Simulation summary

With G₀W₀@HSE06 with spin-orbit coupling, we obtain for AgBiP2Se6 in R3 (start: HSE06) a theoretical VBM–CBM gap of 2.2 eV. In the lab, AgBiP2Se6 (R-3) shows a band gap of 1.44 eV (single crystal, optical transmission).

Calculations on the tantalum beryllium boride TaBeB in P6̄m2, #187 with r2SCAN meta-GGA yield a √⟨v_F²⟩ of 4.64 10⁵ m/s, a plasma frequency ωp along a of 1.70 eV, an intraband plasma frequency for b-axis polarisation of 1.70 eV and a Drude plasma frequency for E ∥ c of 1.73 eV.

With r2SCAN meta-GGA, we obtain for intermetallic LiBi₂ in Pnnm, #58 a theoretical VBM–CBM gap of 0.0 eV.

Calculations on the magnesium germanide MgGe in Cmcm, #63 with r2SCAN meta-GGA yield a spin polarization of the current (negative for minority spin) of 0.00 %, a smallest principal plasma frequency of 2.18 eV, a highest Drude plasma frequency along any direction of 5.82 eV, a ρλ of 31.4 10⁻¹⁶ Ω m², a ρλ along the best axis of 15.3 10⁻¹⁶ Ω m² and a resistivity × electron MFP, worst axis of 68.0 10⁻¹⁶ Ω m².

With Boltzmann equation in the hybrid HSE06, with Sr's mass set to 152, we obtain for double perovskite Sr₂AlTaO₆ (temperature: 300, mass of: Sr, mass: 152.0) an off-diagonal share of the phonon thermal conductivity at 300 K in an HSE06 BTE calculation with the mass of one atomic species changed of 6.78 %, a Γ_4ph/Γ_total of heat-carrying modes (300 K, BTE, HSE06, modified mass for one element) of 12.5 %, a κL-weighted median phonon MFP at 300 K (HSE06 BTE, one element's atomic mass modified) of 5.9 nm, a HSE06 phonon BTE thermal conductivity in the a direction at 300 K with a modified mass for one atomic species of 8.61 W m-1 K-1, a HSE06 phonon thermal conductivity in the b direction at 300 K from Boltzmann transport theory with one element's mass artificially altered of 8.61 W m-1 K-1 and a κph parallel to c at 300 K from the Peierls–Boltzmann equation at the HSE06 level, with one element assigned a different mass of 8.61 W m-1 K-1.

With r²SCAN+U, we obtain for Bi4Ni2O9 in Pna21 a net magnetic moment μ of 0.0 μ_B/atom.

Calculations on ICl₃ in Pnma, #62 with HSE06+D3 yield a theoretical direct band gap of 2.68 eV, a density of 3.41 g/cm3 and an energy relative to competing phases of 50 meV per atom. Experiment gives ICl3 (P-1) a density of 3.1107 g/cm³ (288 K).

Calculations on Rb4SnO4 in I41/acd with G₀W₀@r²SCAN yield a lowest direct r2SCAN+G0W0 bandgap of 4.60 eV and a G₀W₀/r²SCAN gap difference Eg(direct) − Eg(fundamental) of 0.00 eV.

With r2SCAN meta-GGA, we obtain for intermetallic LiPdGa in P3m1, #156 (spin-orbit: if heavy) a r2SCAN resistivity of a square wire of width 8 nm at 300 K, including any spin-orbit correction of 31.6 micro-ohm cm.

With perturbation theory (r²SCAN), we obtain for Tl₃AsSe₃ in P2₁3, #198 (temperature: 600, bands: hse06, carriers: holes, doping: 19) an optical dielectric constant (AMSET input) of 10.2.

With r2SCAN meta-GGA, we obtain for a (213̄0)-oriented W₃B₂C₂ surface in P6₃/mmc, #194 a work function Φ of 4.8 eV.

With r2SCAN meta-GGA, we obtain for LiScMg₆Ti₂C in P3m1, #156 a mean atomic volume of 20 A^3/atom.

With r2SCAN meta-GGA, we obtain for Y₄As₃Se in I4/mmm, #139 a B0 of 83 GPa.

With r²SCAN+rVV10, we obtain for InSiSe₃ in P3̄1m, #162 a density of 5.05 g/cm3, an energy relative to competing phases of -52 meV per atom and an atomisation energy per atom of 3.73 eV/atom.

Calculations on the barium magnesium platinum oxide BaMgPt₂O₆ in C2/m, #12 with r2SCAN meta-GGA yield an E_f of -1.7 eV/atom.

Calculations on intermetallic CoAg₃ in P4/nmm, #129 with r2SCAN meta-GGA yield a B0 of 118 GPa.

Calculations on the zinc hafnium sulfide ZnHf₂S₄ in P3̄m1, #164 with r²SCAN, from the optical spectrum yield an ωp,intra of 3.06 eV.

Calculations on ordered ScTa₀.₂₅Nb₀.₇₅O₄ in Pmm2, #25 with r²SCAN, of the electrons alone, at long wavelengths yield a double refraction of 0.075 and a refraction index of 2.256.

Calculations on the zinc tantalum niobium oxide ZnTaNbO₆ in P1, #1 with r2SCAN meta-GGA yield a B0 of 90 GPa.

Calculations on the calcium nickel oxide CaNi₂O₄ in Pnma, #62 with r2SCAN meta-GGA yield an E_f of -1.7 eV/atom.

With r2SCAN meta-GGA, we obtain for LiBaMgGaGeN4 in P2/m a mean atomic volume of 13 A^3/atom.

With r2SCAN meta-GGA, we obtain for the zinc indium nitride ZnIn₃N₄ in P4̄3m, #215 a mean atomic volume of 15 A^3/atom.

Calculations on Sr₄Hf₂Ta₉Fe₁₀Sb₁₁S₄ in I4̄m2, #119 with r2SCAN meta-GGA yield a B0 of 122 GPa.

With r²SCAN+rVV10, we obtain for Sn₁₇Te₇S₂₄Cl₂₀ in P1, #1 (no spin) a density of 3.82 g/cm3 and an atomisation energy per atom of 3.28 eV/atom.